Measurements on unstrained Zr0.5Ti0.5O2 (alloy, Pbcn) find a band gap of 3.65 eV (diffuse reflectance at room temperature). DFT-PBE predicts that ordered Zr₀.₅Ti₀.₅O₂ (space group Cmmm) (under biaxial strain of -0.8% in the (100) plane) has a theoretical minimum vertical band gap of 2.351 eV. PW91 gives a nanosheet of Bi₂InSbTe₆ (biaxially strained in plane by +1%) a theoretical minimum vertical band gap of 0.873 eV. hybrid DFT (HSE06) gives P4S5 (space group P21/m) a theoretical minimum vertical band gap of 3.271 eV. HSEsol predicts that ordered Hf₀.₂₅Zr₀.₂₅Ti₀.₅S₂ (space group P2/m) has a theoretical minimum vertical band gap of 1.039 eV. Measurements on Mg0.25Zn0.75O (alloy, P63mc) find a band gap of 3.83 eV (film, optical absorption). HSE06@PBE predicts that ordered Mg₀.₂₅Zn₀.₇₅O (space group P3m1) (+1% equibiaxial strain in (0001), other strain components zero) has a theoretical minimum vertical band gap of 2.829 eV. DFT-PBEsol gives ordered Ge₁.₅Si₁.₅N₄ (space group C2) (keeping the Zr₃Si₃N₈ lattice) a theoretical minimum vertical band gap of 1.447 eV. When RbI (rocksalt, Fm-3m) at ambient pressure is measured, the band gap is 6.1 eV. GW (G0W0@PBE) gives rock salt rubidium iodide (space group Fm-3m) (at a pressure of 4.5 GPa) a theoretical minimum vertical band gap of 6.319 eV. rev-vdW-DF2 gives InI (space group Cmcm) (+1.6% uniaxial strain along [010]) a theoretical minimum vertical band gap of 1.371 eV.